Simulation summary

With PBE, we obtain for a (100)-oriented surface of ordered Hf0.5Ti0.5O2 [I-4m2] (t_film = 3.9 Å) an ionization potential (IP) of 7.2 eV. Calculations on a (100)-oriented surface of ordered Zr0.5Ti0.5O2 [C2/m] (t_film = 18.2 Å) with LDA yield an ionization potential (IP) of 7.7 eV. With r2SCAN+D3(BJ), we obtain for a free-standing 2D crystal of ordered In0.5Ga0.5S [P-3m1] (1L) (remark: doubtful) an ionization potential (IP) of 6.4 eV. With HSE06@PBE, we obtain for the (010) surface of Ge2STe [Cm] (8.1 Å film) an ionization potential (IP) of 5.3 eV. With LDA, we obtain for a free-standing 2D crystal of alpha-SnO [P4/nmm] (1L) an ionization potential (IP) of 5.5 eV. In the lab, SnO (P4/nmm) shows an ionisation energy of 4.65 eV (film, p-type, measured in air, photoelectron spectroscopy in air). With HSEsol, we obtain for a (100)-oriented surface of rutile (TiO2) (t_film = 9.2 Å) an ionization potential (IP) of 8.8 eV. As measured, TiO2 (P42/mnm) has an ionisation energy of 8.2 eV ((110) face). With PBE+D3(BJ), we obtain for a free-standing 2D crystal of CdPbTe2 [R3m] (1L) (remark: doubtful) an ionization potential (IP) of 5.6 eV. Calculations on a (11-20)-oriented surface of ordered AlP0.5As0.5 [P3m1] (t_film = 5.9 Å) with PBE+D4 yield an ionization potential (IP) of 5.6 eV. With LDA, we obtain for the (100) surface of LiBeAs [P4/nmm] (11.3 Å film) an ionization potential (IP) of 4.4 eV. Calculations on a free-standing 2D crystal of 2H-WS2 [P63/mmc] (5 ML) with r2SCAN+rVV10 yield an ionization potential (IP) of 5.4 eV. Measurements on WS2 (R3m) find an ionisation energy of 5.74 eV (film, 1 layer). Calculations on a (11-20)-oriented surface of ferroelectric NbLiO3 [R3c] (t_film = 7.7 Å) with PBEsol yield an ionization potential (IP) of 7.2 eV. Calculations on a (11-20)-oriented surface of AlGaNAs [P3m1] (t_film = 3.6 Å) with PBE yield an ionization potential (IP) of 5.5 eV.